DFT results

vanadium(III) oxychloride (Pmmn) was studied in LAK, where its spin moment of V equals 1.52 μB. Measurements on it find an ordered moment of 1.3 μB (for V, 2 K, neutron powder diffraction).
C15 PrPt2 was studied in AM05, where its lattice constant a equals 7.709 Å. As measured, PrPt2 (Fd-3m) has a = 7.709 Å.